DFT results

vdW-DF2 predicts that AZTS [#121] (under an applied pressure of 3 GPa) has a volume of 24.2 Å³ per atom.
MS-B86bl predicts that As2In3Sb [#164] (uniaxially strained by +2.4% along [0001]) has a volume of 24.9 Å³ per atom.
GGA-PBEsol predicts that Al4CoPtRh2 [#166] (-1% (0001) biaxial strain) has a volume of 12.9 Å³ per atom.
DFT-LDA gives MnNi4 [#87] (remark: doubtful) a shear modulus (Hill average) of 118.6 GPa, a Young's modulus (Hill average) of 305.1 GPa, an elastic constant C11 of 363.6 GPa, an elastic constant C12 of 150.5 GPa, an elastic constant C13 of 193.5 GPa and an elastic constant C33 of 340.9 GPa. In the lab, MnNi4 (alloy, Fm-3m) shows a Young's modulus of 191 GPa (nanoindentation).
HSE06+D3 gives oxygen [#136] (under an applied pressure of 8 GPa) a magnetic moment of 1.00 μB per atom.
LAK gives barium bismuth oxide [#221] a density of states within about 0.2 eV of the Fermi level of 0.156 states/eV per atom.
GGA-PBEsol gives CoIr3Ru2 [#38] (uniaxially strained by +2% along [100]) a lattice constant a of 4.343 Å, a lattice constant b of 2.682 Å, a lattice constant c of 13.81 Å, a density of 17.30 g/cm³, a mean distance to the nearest neighbour of 2.615 Å and a shortest distance from Ir to its first shell of neighbours of 2.579 Å.
MACE-MPA-0 (machine-learned potential) gives In6N2P3As [P3m1] a lowest optical phonon at the zone centre (negative if imaginary) of 27.60 cm⁻¹.
r2SCAN meta-GGA predicts that double perovskite Ba2MoNiO6 (remark: not the ground state) has a magnetic moment of 0.20 μB per atom.
HSE06 hybrid DFT gives AgAsBaS4 [#82] a volume of 31.1 Å³ per atom.
rev-vdW-DF2 predicts that Br6HfTi [#162] (+4.5% (11-20) biaxial strain) (remark: doubtful) has a volume of 31.2 Å³ per atom.
r²SCAN+rVV10 gives AgCuGe4N6 [#38] a theoretical band gap of 0.00 eV.